Calculated properties

ZrPbSr2O6 in P4/mmm was studied in MACE-MPA-0 (machine-learned potential), where its formation energy equals -2.56 eV per atom. Within PBE, BST 50/50 (BaSrTi2O6) in P4/mmm (-3% biaxial strain in (110), no Poisson relaxation) is found to have a calculated direct band gap of 1.959 eV. As measured, BaSrTi2O6 (alloy, Pm-3m) has a smallest direct gap of 3.96 eV (film, optical transmittance). Within PBEsol, Al2InScN4 in P4/mmm is found to have an elastic constant C33 of 363.2 GPa, an elastic constant C44 of 185.9 GPa, a VRH Poisson's ratio of 0.218, a speed of sound (longitudinal, polycrystalline) of 8.835 km s⁻¹, a polycrystalline transverse sound velocity of 5.304 km s⁻¹ and a Debye characteristic temperature from elastic data of 801.7 K. Within PBE, NbTiCN in R3m is found to have an average DOS within approximately ±0.2 eV of the Fermi level of 0.337 states/eV per atom and an average Fermi velocity of 6.472 10⁵ m/s.